First-principles data

r²SCAN+rVV10 gives SrTlAs (space group Pnma, orthorhombic) a ρ of 6.90 g/cm^3 and an E_coh of 3.26 eV/atom.
r2SCAN meta-GGA gives Li2BaZn2 (space group R-3m, rhombohedral) a ΔH_f of -0.1 eV/atom.
r²SCAN+rVV10 gives Pr4Pt16B3 (space group Pmm2, orthorhombic) a max. eigenvalue of the ω_p tensor of 3.43 eV and a plasma frequency anisotropy (ω_p,max − ω_p,min) of 0.49 eV.
r2SCAN meta-GGA gives double perovskite La2MgTiO6 a ΔH_f of -3.6 eV/atom.
HSE06 hybrid DFT gives FrLaO2 (space group P63/mmc, hexagonal) a calculated E_gap of 4.2 eV.
r²SCAN with independent particles and r²SCAN's gap gives MgNiO3 (space group R-3) (gap: own, wavelength: 589, thickness: 500) an independent-particle electronic dielectric constant of 8.80.
r2SCAN meta-GGA predicts that Sr2N (space group P-3m1, trigonal) has a calculated E_gap of 0.0 eV.
r2SCAN meta-GGA predicts that CoAlV2O8 (space group Cm, monoclinic) has a ΔH_f of -2.4 eV/atom.
DFT (PBEsol) gives BaPd2Bi2 (space group P4/nmm, tetragonal) a mean atomic volume of 26 Å³ per atom.
PBEsol, quasi-harmonic to first order predicts that Tm2Zn17 (space group R-3m, rhombohedral) has an average linear thermal expansion coefficient at 300 K (PBEsol) of 18.9 10⁻⁶/K, a thermodynamic Gruneisen parameter γ_th from PBEsol at T = 300 K of 2.05 and a PBEsol temperature derivative of pressure at constant volume at 300 K of 5.44 MPa/K.
r²SCAN+D4 predicts that HgPt3Se2 (space group R-3m) has a ρ of 11.15 g/cm^3, an energy relative to the most stable decomposition products of 214 meV per atom and a density of states at the Fermi level of 0.36 per eV per atom.
r²SCAN+rVV10 gives LaPtH4 (space group Immm, orthorhombic) a calculated E_gap of 0.0 eV.
r²SCAN+rVV10 predicts that monoclinic GeP (space group C2/m, monoclinic) has an electron effective mass for density of states calculations of 0.79 m_0, a lightest principal electron mass of 0.29 m_0, an effective electron mass m_n* in the direction of largest mass of 0.99 m_0, a CB to CB+1 separation ΔE at the CBM k-point of 0.71 eV, a m*_DOS,h of 0.91 m_0 and a lowest hole effective mass in any crystal direction of 0.17 m_0.
HSE06 hybrid DFT predicts that CaLu2O4 (space group Pnma) has a calculated minimum direct band gap of 5.35 eV.
r²SCAN+rVV10 gives CdIBr (space group P63mc, hexagonal) a mean atomic volume of 32 Å³ per atom.
r²SCAN+rVV10 predicts that Li2SnGeS4 (space group Fmm2) has a ρ of 3.39 g/cm^3, an energy relative to the most stable decomposition products of 29 meV per atom and an E_coh of 3.76 eV/atom.
r²SCAN+rVV10 predicts that K4RhPdC4 (space group P-3m1, trigonal) has a site magnetic moment (max.) of 0.51 Bohr magnetons, a μ_0M_s of 0.05 T, a magnitude of the spin polarisation of the Fermi-level density of states of 100 % and a min(E_non-FM) − E_FM of 6.5 meV per magnetic atom.
r²SCAN+rVV10 gives K4BeSb2 (space group R-3m, rhombohedral) a min ω_opt(Γ) of 28 cm⁻¹ and a maximum zone-center phonon frequency with LO-TO splitting of 736 cm⁻¹.
HSE06 hybrid DFT gives HgPtSeS (space group Cm) a calculated E_gap of 2.3 eV.
TASK predicts that Zn2NCl (space group I-42d) has a calculated E_gap of 3.1 eV. Measurements on Zn2NCl (Pna21) find a band gap of 3.21 eV.
r2SCAN meta-GGA predicts that Os2Rh (space group Cmcm) has a ρ of 19.30 g/cm^3, an energy relative to the most stable decomposition products of 5 meV per atom, an E_coh of 7.22 eV/atom and a density of states at the Fermi level of 0.68 per eV per atom.
r2SCAN meta-GGA gives Nb2O5 (space group I41/amd, tetragonal) a mean atomic volume of 14 Å³ per atom. When Nb2O5 (C2/c) is measured, the volume is 11.91 Å³/atom (diffraction).
DFT (PBEsol) gives Zr2InC MAX phase (space group P63/mmc, hexagonal) a square-wire resistivity ρ (w = 8 nm, T = 300 K) of 21.4 μΩ·cm.
DFT (PBEsol) predicts that InPb (space group R-3m) has a logarithmic average phonon frequency ω_log with spin-orbit coupling of 4.4 meV, an intrinsic London penetration depth including spin-orbit interaction of 40 nm, a superconducting coherence length in the clean limit, including spin-orbit coupling of 103 nm, a relative spread of the superconducting gap Δ_k across the Fermi surface with spin–orbit coupling (SOC) of 24 % and a λ × mean-squared phonon energy with spin-orbit interaction of 48 meV².